DFT results

r²SCAN gives Ni₃CuN (space group Pm3̄m) an atomic volume of 10.1 A^3/atom.
GGA-PBEsol predicts that L21 Co₂MnSn has an atomic volume of 12.8 A^3/atom. Experimentally, it has a volume of 13.57 Å³/atom (diffraction).
r²SCAN gives Y2O2(O2) (space group C2/m) a formation energy of -3.23 eV per atom.
r²SCAN+rVV10 predicts that corundum-type In₂O₃ (space group R3̄c) has an atomic volume of 12.6 A^3/atom. Experiment gives it a volume of 12.61 Å³/atom (diffraction).
r²SCAN predicts that wurtzite-derived Mg₂SbN₃ (space group Cmc2₁) has a shear modulus of 64.7 GPa and an E-modulus of 165 GPa.
r²SCAN+rVV10 predicts that Sr₂OTe (space group P4/nmm) has an atomic volume of 26.8 A^3/atom.
LDA predicts that LuCo2 (space group Fd-3m) has a bulk modulus K of 183 GPa.
diffusion Monte Carlo on cohesion (with LDA's fixed nodes, against r²SCAN) gives rankinite (Ca₃Si₂O₇) a diffusion Monte Carlo correction to the cohesive energy of -0.10 eV per atom.
r²SCAN+rVV10 predicts that ZnInPSe (space group R3m) has an atomic volume of 24.1 A^3/atom.
r²SCAN predicts that a (101̄0) slab of Li₃V₂Sb₄ (space group P6₃/mmc) has a work function Φ of 3.27 eV.
r²SCAN+D4 predicts that a (1 1 0) slab of C₁₂N₂Br₂F₈ (space group P2₁/c) has a surface energy of 0.13 J m-2.
r²SCAN predicts that SrPd₂P₂ (space group P4/mmm) has a formation energy of -0.88 eV per atom.